r2SCAN run on MnCoAl in I4mm finished: average energy of a set of vacancies = 1.60 eV
RPBE run on Pd4Cu3Sb(100) surface in Pmma finished: adsorption energy of intact O2 (RPBE) = -0.30 eV
r²SCAN, against HSE06's band edges run on beta-gallium oxide, Au at the Ga position finished: donor ionization energy = 1.93 eV, acceptor CTL w.r.t. VBM = 3.26 eV, depth of the deepest CTL from the closest band edge = 1.93 eV
HSE06 run on P4S7 (phosphorus heptasulfide) in P21/c finished: calculated energy band gap = 3.41 eV
r2SCAN run on MgCuSn in F-43m finished: V/N = 19.6 Å^3/atom; vs observed: volume 20.09 Å³/atom (diffraction)
r2SCAN run on Ca3La3Ge4 in Amm2 finished: magnetic moment = 0.00 μB/atom
r²SCAN+rVV10 run on BiSbS3(100) surface in Pnma finished: surface energy σ = 0.28 J m-2
r²SCAN+rVV10 run on Li3MgPt2 in Fmmm (remark: with most of the surface rearranged) finished: crystal elongation from the Wulff construction = 1.08, particle flatness (Wulff model) = 1.019, area fraction of the dominant facet family in the Wulff shape = 19 %, weighted surface energy of the Wulff shape = 1.06 J m-2, nanoparticle formation energy (size 5 nm) = -0.436 eV atom⁻¹, degree of sphericity of the equilibrium crystal habit = 0.97
r2SCAN run on LaFeSi in P4/nmm finished: largest site-resolved magnetic moment = 2.42 Bohr magnetons, net magnetization = 0.00 T, spin polarization ratio at the Fermi energy (absolute value) = 0.00 %, energetic preference for ferromagnetism over the lowest-lying alternative ordering = -152 meV per magnetic atom
r2SCAN run on monoclinic CoGe in C2/m, interstitial Be finished: binding energy of a single interstitial Be atom = -0.21 eV, ΔV_rel(Be_i) = 3.9 Å3, change in total magnetic moment of the cell on adding one Be atom = 0.00 Bohr magnetons
r2SCAN run on YNiGa2 in Cmcm finished: elastic shear modulus = 56 GPa, Young modulus = 141 GPa
band alignment in G0W0 (on r²SCAN's bands) run on Na2Ca2(CO3)3 in Amm2, (010) surface (remark: a learned potential puts a cut that couldn't be used 0.09 J/m² lower) finished: G₀W₀ ionization energy (IE) of the lowest-energy facet = 7.64 eV, EA (G0W0, most stable surface) = -0.57 eV
rev-vdW-DF2 run on silver subfluoride (Ag2F) in P-3m1 finished: calculated energy band gap = 0.00 eV; vs observed: band gap 0 eV (a metal, no gap)
r2SCAN run on ScWSi(10-11) surface in P-62m finished: workfunction = 3.96 eV
r²SCAN+U run on o-thulium manganite finished: elastic shear modulus = 80 GPa, Young modulus = 209 GPa
r2SCAN run on Sc2Co5B4(310) surface in Pbam finished: workfunction = 4.14 eV
r2SCAN run on NiBeP(101) surface in Pnma, ISPIN = 1 finished: surface energy σ = 1.03 J m-2
r2SCAN run on Co14Ni in P42/mnm, (110) surface finished: workfunction = 4.67 eV
RPBE run on IrGe(011) surface in Pnma finished: ΔE_H (RPBE) = -0.40 eV, ΔE_O (RPBE) = 1.42 eV, RPBE adsorption energy difference E_ads(H) − E_ads(O) = -1.82 eV
r2SCAN run on pyrochlore Ca2Ir2O7 finished: magnetic moment = 0.08 μB/atom
r2SCAN run on Ca3Ir in Pnma, (010) surface finished: workfunction = 2.75 eV
r²SCAN+rVV10 run on CaCoOTe in P63mc finished: magnetic moment = 0.00 μB/atom
RPBE run on Mg7Ag2(11-20) surface in P-3m1 finished: ΔE_H (RPBE) = -0.02 eV
HSE06 with spin-orbit coupling where it matters, over all directions run on cubic pyrochlore yttrium pyrogermanate finished: electron effective mass = 0.35 m_e